DFT results

With PBE, we obtain for a Pb-on-Li substitution (PbLi) in rhombohedral ordered Na<sub>0.5</sub>Li<sub>0.5</sub>NbO<sub>3</sub> (space group R3) (1 in 4) a cell parameter a of 5.533 Å, a cell parameter along the c axis of 13.94 Å, a ⟨d⟩ from the doped site to its 6 NNs of 2.571 Å and a relative variation of the volume per atom of 4.362 %. Calculations on tetragonal Zr<sub>2</sub>N (space group P4<sub>2</sub>/mnm) with PBEsol yield a cell parameter a of 5.370 Å, a cell parameter along the c axis of 3.274 Å, a calculated density of 6.909 g/cc, a mean nearest-neighbour (NN) spacing of 2.250 Å and a shortest interatomic distance d<sub>min</sub> of 2.250 Å. Calculations on rhombohedral V<sub>3</sub>Sb<sub>2</sub> (space group R-3m) with r2SCAN yield a cell parameter a of 5.492 Å, a cell parameter along the c axis of 20.45 Å, a calculated density of 7.395 g/cc, a mean nearest-neighbour (NN) spacing of 2.654 Å and an average bond length from Sb to its 6 closest atoms of 2.753 Å. As measured, it has a = 5.554, c = 20.337 Å (295 K, powder XRD) and a density of 7.27 g/cm³ (Fe3Sn2 type, X-ray density, X-ray diffraction). Calculations on a Ta-on-W substitution (TaW) in trigonal TiWCN (space group P3m1) (11.1% Ta) with PBE yield a cell parameter a of 2.925 Å, a cell parameter along the c axis of 5.610 Å, a ⟨d⟩ from the doped site to its 6 NNs of 2.203 Å and a relative variation of the volume per atom of 0.538 %. Calculations on a N-on-O substitution (NO) (site 1 of 2) in tetragonal YSi<sub>2</sub>NbO<sub>8</sub> (space group I-4) (1 in 16) with PBEsol yield a cell parameter a of 4.747 Å, a cell parameter along the c axis of 10.63 Å, an average distance from the impurity site to its closest neighbour of 1.745 Å and a relative variation of the volume per atom of 0.842 %. With PBEsol, we obtain for a Hf-on-Ta substitution (HfTa) in orthorhombic Ta<sub>2</sub>O<sub>5</sub> (tantala) (space group Pmmn) (25% Hf) a cell parameter a of 3.875 Å, a unit-cell parameter b of 13.15 Å, a cell parameter along the c axis of 3.890 Å, a ⟨d⟩ from the doped site to its 6 NNs of 2.061 Å and a relative variation of the volume per atom of 2.468 %. With PBEsol, we obtain for a Ni-on-Cu substitution (NiCu) in delafossite CuRhO<sub>2</sub> (space group R-3m) (1 in 7) a cell parameter a of 3.065 Å, a cell parameter along the c axis of 16.94 Å, a ⟨d⟩ from the doped site to its 2 NNs of 1.814 Å and a relative variation of the volume per atom of -0.394 %. Calculations on a Se-on-P substitution (SeP) in wurtzite aluminum phosphide (space group P6<sub>3</sub>mc) (1 in 18) with PBEsol yield a cell parameter a of 3.885 Å, a cell parameter along the c axis of 6.300 Å, a ⟨d⟩ from the doped site to its 4 NNs of 2.516 Å and a relative variation of the volume per atom of 0.536 %. With PBEsol, we obtain for an As-on-Sn substitution (AsSn) (next to 3 Ge and 1 Si) in trigonal ordered Sn<sub>0.25</sub>Ge<sub>0.625</sub>Si<sub>0.125</sub> (space group P3m1) (1 in 8) a cell parameter a of 4.140 Å, a cell parameter along the c axis of 13.52 Å, a ⟨d⟩ from the doped site to its 4 NNs of 2.505 Å and a relative variation of the volume per atom of -0.865 %. Calculations on Ag substituting for Cu in chalcopyrite CuGaSe2 (space group I-42d) (1 in 8) with PBEsol yield a cell parameter a of 5.615 Å, a cell parameter along the c axis of 11.10 Å, a ⟨d⟩ from the doped site to its 4 NNs of 2.552 Å and a relative variation of the volume per atom of 1.575 %. With PBE, we obtain for NbMoCN (space group P3m1) a cell parameter a of 2.932 Å and a cell parameter along the c axis of 5.781 Å. With PBEsol, we obtain for a substitutional In impurity (InGe) (site 1 of 2) in 4H-germanium (1 in 32) a cell parameter a of 4.025 Å, a cell parameter along the c axis of 13.25 Å, a ⟨d⟩ from the doped site to its 4 NNs of 2.555 Å and a relative variation of the volume per atom of 1.055 %. Calculations on a Cd-on-Sb substitution (CdSb) (site 4 of 4) in monoclinic ordered Ba<sub>0.5</sub>Ca<sub>0.5</sub>Sb<sub>2</sub> (space group Pm) (1 in 16) with PBE yield a cell parameter a of 4.805 Å, a unit-cell parameter b of 4.480 Å, a cell parameter along the c axis of 9.315 Å, a ⟨d⟩ from the doped site to its 2 NNs of 2.948 Å and a relative variation of the volume per atom of -0.266 %. Calculations on cubic Ba<sub>2</sub>ZrNbO<sub>6</sub> (space group Fm-3m) with PBE yield a cell parameter a of 8.356 Å. With r2SCAN, we obtain for rhombohedral CoNiSi<sub>4</sub> (space group R-3m) a cell parameter a of 3.770 Å and a cell parameter along the c axis of 18.48 Å. With PBEsol, we obtain for a Sn-on-In substitution (SnIn) in tetragonal ordered In<sub>0.25</sub>Ga<sub>0.25</sub>Al<sub>0.5</sub>N (space group P-42m) (1 in 4) a cell parameter a of 4.575 Å, a cell parameter along the c axis of 4.559 Å, a ⟨d⟩ from the doped site to its 4 NNs of 2.078 Å and a relative variation of the volume per atom of 0.866 %. With PBE+D3(BJ), we obtain for hexagonal ZrBr<sub>3</sub> (zirconium tribromide) (space group P6<sub>3</sub>/mcm) a cell parameter a of 6.727 Å and a cell parameter along the c axis of 6.184 Å. When it is measured, a = 6.747, c = 6.314 Å (powder, Guinier X-ray diffraction). With PBEsol, we obtain for hexagonal TaVN<sub>2</sub> (space group P-6) a cell parameter a of 5.040 Å and a cell parameter along the c axis of 5.633 Å. Calculations on a Sc-on-Ti substitution (ScTi) in half-Heusler TiPtSn (1 in 8) with PBEsol yield a cell parameter a of 6.177 Å, a ⟨d⟩ from the doped site to its 4 NNs of 2.726 Å and a relative variation of the volume per atom of 1.119 %. With PBE, we obtain for tetragonal Pb<sub>3</sub>ZrTi<sub>2</sub>O<sub>9</sub> (space group P4mm) a cell parameter a of 3.924 Å and a cell parameter along the c axis of 14.00 Å. With PBE, we obtain for Ga2AlAs3 (space group Cm) a cell parameter a of 15.06 Å, a unit-cell parameter b of 4.054 Å, a cell parameter along the c axis of 9.673 Å, a calculated density of 4.573 g/cc, a mean nearest-neighbour (NN) spacing of 2.482 Å and a conventional-cell β of 105.8 °. With PBE+D3(BJ), we obtain for monoclinic HfSnSe<sub>2</sub>Te<sub>2</sub> (space group Pm) a cell parameter a of 6.465 Å, a unit-cell parameter b of 3.801 Å, a cell parameter along the c axis of 6.959 Å, a calculated density of 6.898 g/cc, a mean nearest-neighbour (NN) spacing of 2.744 Å and a conventional-cell β of 90.61 °. With PBEsol, we obtain for rock salt hafnium nitride (space group Fm-3m) a cell parameter a of 4.497 Å, a calculated density of 14.06 g/cc, a mean nearest-neighbour (NN) spacing of 2.248 Å and a shortest interatomic distance d<sub>min</sub> of 2.248 Å. In experiments on HfN (Fm-3m), a = 4.518 Å (fcc) and the density is 13.9 g/cm³ (cubic). With PBEsol, we obtain for tetragonal LaCo<sub>2</sub>Ge<sub>2</sub> (space group I4/mmm) a cell parameter a of 4.009 Å and a cell parameter along the c axis of 10.29 Å. Experimentally, it has a = 4.11, c = 10.26 Å (powder X-ray diffraction).